{"compound": "BaPr2PtO5 (barium praseodymium platinum oxide)", "space_group": "P4/mbm", "method": "DFT (r2SCAN)", "V/N [Å3/atom]": 15.5}
{"compound": "CaMgZn2H8 (calcium magnesium zinc hydride)", "space_group": "P-3", "method": "DFT (r2SCAN)", "V/N [Å3/atom]": 11.1}
{"compound": "BaAu9Sb2 (barium gold antimonide)", "space_group": "R-3m", "method": "DFT (r2SCAN)", "V/N [Å3/atom]": 23.4}
{"compound": "Cs3Sr2PaO6 (cesium strontium protactinium oxide)", "space_group": "C2/m", "method": "DFT (r2SCAN)", "V/N [Å3/atom]": 20.5}
{"compound": "intermetallic Ca2Mg3", "space_group": "P4/mmm", "method": "DFT (r2SCAN)", "V/N [Å3/atom]": 29.5}
{"compound": "NiSr2SbO6", "space_group": "I4/m", "method": "r²SCAN+U", "V/N [Å3/atom]": 12.2}
{"compound": "Y4ScSb5", "space_group": "I4/m", "method": "r²SCAN+rVV10", "V/N [Å3/atom]": 28.7}
{"compound": "C2H6AuO2PS2", "space_group": "P-1", "method": "r²SCAN+rVV10", "V/N [Å3/atom]": 12.7, "observed": "volume = 13.46 Å³/atom (193 K, diffraction)"}
{"compound": "NiBa2PoO6", "space_group": "C2/m", "method": "r²SCAN+U", "V/N [Å3/atom]": 14.8}
{"compound": "KTlAs2O7", "space_group": "P1", "method": "DFT (r2SCAN)", "V/N [Å3/atom]": 15.7}
{"compound": "intermetallic Mg2HfAu3", "space_group": "P4/mmm", "method": "DFT (r2SCAN)", "V/N [Å3/atom]": 18.1}
{"compound": "Ag3Cl4F", "space_group": "Cc", "method": "r²SCAN+rVV10", "V/N [Å3/atom]": 21.7}